First-principles data

fcc Cu, (001)-oriented surface, 3.6 Å film by GGA-PBEsol => work function φ 4.9 eV; vs measured: work function = 4.6 eV (single crystal, (001) face)
intermetallic AuGa$_{2}$, slab model of the (111) surface, about 7 Å thick, with Ge for the outermost Ga by r²SCAN => calculated band gap E$_{g}$ 0.0 eV
S1 Sb4 Se1 Te4 (Pm, no. 6) by GGA-PBE => mean interatomic distance between selenium and its 3 nearest neighbouring atoms 2.828 angstrom, mean interatomic distance between sulfur and its 3 nearest neighbouring atoms 2.710 angstrom
B20 RuGe (P2$_{1}$3, no. 198) by GGA-PBEsol (remark: doubtful: the gap is so narrow that the bands may be crossed or inverted) => calculated band gap E$_{g}$ 0.1 eV; vs measured: band gap = 0.15 eV (B20 cubic, ceramic, electrical resistivity)
Ge1 Li2 O3 (Cmc2$_{1}$, no. 36), (110)-oriented surface, 14.3 Å film by GGA-PBE (remark: doubtful: it includes the strain energy of another functional's geometry) => γ$_{surf}$ 0.8 J/m^2
rutile-type CaBr$_{2}$ (P4$_{2}$/mnm, no. 136), (001)-oriented surface, 6.6 Å film by GGA-PBEsol => γ$_{surf}$ 0.4 J/m^2
Pt1 S2 Se2 Zr1 (Pm, no. 6) by DFT-LDA => m$_{e}$* 0.36 m_0
magnesium zinc oxide MgZnO$_{2}$ (P3m1, no. 156), (11$\bar{2}$0)-oriented surface, 4.9 Å film by GGA-PBEsol => average nearest-neighbor distance ⟨d$_{NN}$⟩ 1.908 angstrom, film thickness (nucleus to nucleus) 3.296 angstrom, shortest nearest-neighbor distance 1.868 angstrom
wurtzite InN (P63mc), Mg substituting for In, 1 in 18 by optB88-vdW (remark: doubtful: it includes the strain energy of another functional's geometry) => substitutional energy -0.6 eV
Al2 N1 P1 (P3m1, no. 156), sulfur-on-phosphorus substitution, 1 in 9 by GGA-PBE => cell length a 3.488 angstrom, lattice parameter c 5.809 angstrom, mean dopant–neighbour distance over the 4 closest atoms 2.342 angstrom, volume change per atom 0.362 %
barium magnesium nitride BaMg$_{2}$N$_{2}$, slab model of the (110) surface, about 11 Å thick (on the ordered crystal's own axes), with Sr for the outermost Ba by PBE+D3(BJ) => calculated band gap E$_{g}$ 0.0 eV
Pt1 S2 Se2 Sn1 (P3m1, no. 156), phosphorus-on-sulfur substitution (next to 3 Pt), 1 in 8 by PBE+D3(BJ) (remark: doubtful: the moment doesn't fit the electron count, so bands are partly filled on this k-mesh) => total magnetic moment per cell 0.665 μB, largest local spin magnetic moment μ$_{spin}$ 0.092 μB
silver bismuth oxide AgBiO$_{2}$ (Pmc2$_{1}$, no. 26), (110)-oriented surface, 7.0 Å film by GGA-PBE => average nearest-neighbor distance ⟨d$_{NN}$⟩ 2.113 angstrom, film thickness (nucleus to nucleus) 7.062 angstrom, shortest nearest-neighbor distance 2.069 angstrom
intermetallic Fe$_{2}$Ni$_{3}$, slab model of the (001) surface, about 13 Å thick ({110} on the underlying cubic axes), with Pd for the outermost Ni by GGA-PBE => average nearest-neighbor distance ⟨d$_{NN}$⟩ 2.490 angstrom, distance between the outermost atomic planes 11.67 angstrom, shortest interatomic distance between a substituted site and the remainder of the film 2.610 angstrom
Ge1 Si9 (I$\bar{4}$m2, no. 119) by GGA-PBEsol => modulus of rigidity (Hill average) 60.81 GPa, Young's modulus E in the Hill approximation 149.3 GPa, stiffness matrix element C11 181.2 GPa, stiffness matrix element C12 33.28 GPa
Th4As3PTe4 (I-42m) by GGA-PBEsol => E$_{form}$ -1.2 eV atom⁻¹
mercury zinc sulfide Hg$_{2}$Zn$_{3}$S$_{5}$ (Cm, no. 8), phosphorus-on-sulfur substitution (site 2 of 5), 1 in 15 by r²SCAN => cell length a 6.790 angstrom, unit-cell parameter b 3.920 angstrom, lattice parameter c 16.64 angstrom, mean dopant–neighbour distance over the 4 closest atoms 2.322 angstrom, volume change per atom -0.144 %
rutile GeO2 (P42/mnm), (101) surface, 9.6 Å film by GGA-PBEsol => calculated minimum direct band gap 1.285 eV; vs measured: bulk GeO2 (rutile, P42/mnm): band gap = 4.68 eV
europium lead telluride EuPb$_{3}$Te$_{4}$ (Pm$\bar{3}$m, no. 221), antimony-on-tellurium substitution (next to 6 Pb), 25% Sb by GGA-PBE => cell length a 6.537 angstrom, mean dopant–neighbour distance over the 6 closest atoms 3.268 angstrom, volume change per atom -1.714 %
I2 O6 Zn1 (P2$_{1}$, no. 4), silicon-on-iodine substitution (site 1 of 2), 12.5% Si by r²SCAN => cell length a 5.301 angstrom, unit-cell parameter b 5.133 angstrom, lattice parameter c 9.425 angstrom, mean dopant–neighbour distance over the 3 closest atoms 1.617 angstrom, volume change per atom -3.450 %
Mn3O4 (I41/amd) by HSE (remark: not the ground state) => largest local spin magnetic moment μ$_{spin}$ 4.062 μB; vs measured: ordered moment = 3.78 μB (hausmannite, for Mn, 29 K, tetrahedral A site)
intermetallic RuRhGa$_{2}$ (Fm$\bar{3}$m, no. 225), (110)-oriented surface, 8.5 Å film by GGA-PBE (remark: doubtful: it includes the strain energy of another functional's geometry) => γ$_{surf}$ 1.6 J/m^2
Ge1 Pt6 Sn1 (P4/mmm, no. 123) by GGA-PBE => density of states N(E) averaged over approximately E$_{F}$ ± 0.4 eV 0.390 states/eV per atom
NaCl-type InTe, neutral indium vacancy defect, 32-atom cell, In-rich by GGA-PBE (remark: doubtful: it includes the strain energy of another functional's geometry) => energy of formation 0.2 eV
MgSiO3 (R3c), neutral Si vacancy, 40-atom cell, from the pure elements by r²SCAN => energy of formation 13.9 eV
C2 Hf1 Si1 (P3m1, no. 156), neutral silicon vacancy defect (site 2 of 3), 36-atom cell, from the pure elements by GGA-PBE (remark: doubtful: it includes the strain energy of another functional's geometry) => energy of formation 6.3 eV
Pd1 Se1 Te1 (P3m1, no. 156), sulfur-on-selenium substitution, 1 in 9 by DFT-LDA => cell length a 3.869 angstrom, lattice parameter c 4.822 angstrom, mean dopant–neighbour distance over the 3 closest atoms 2.462 angstrom, volume change per atom -0.672 %
thortveitite-type Sc$_{2}$Ge$_{2}$O$_{7}$ by revPBE (remark: doubtful: it includes the strain energy of another functional's geometry) => E$_{form}$ -2.3 eV atom⁻¹
zinc zirconium oxide ZnZrO$_{3}$ (R3c, no. 161), (11$\bar{2}$0)-oriented surface, 5.3 Å film by MACE-MPA-0+D3(BJ) (machine-learned potential) => γ$_{surf}$ 1.4 J/m^2
Al2PAs (Cm), (010) surface, 7.9 Å film by SevenNet-0 (machine-learned potential) => γ$_{surf}$ 0.7 J/m^2
lanthanum tantalum oxide LaTaO$_{4}$ (I$\bar{4}$m2, no. 119), (100)-oriented surface, 10.0 Å film by GGA-PBEsol => E$_{vac}$ − E$_{CBM}$ 3.2 eV
titanium oxide TiO (P$\bar{6}$m2, no. 187), (11$\bar{2}$0)-oriented surface, 5.6 Å film by DFT-LDA => work function φ 3.5 eV; vs measured: TiO (phase not stated): work function = 4.7 eV (photoemission spectroscopy)